Computed values

compound, functional, V/N [Å³/atom], experimental value
rocksalt potassium fluoride, r²SCAN+D3(BJ)-ATM, 18.5, volume = 19.11 Å³/atom (diffraction)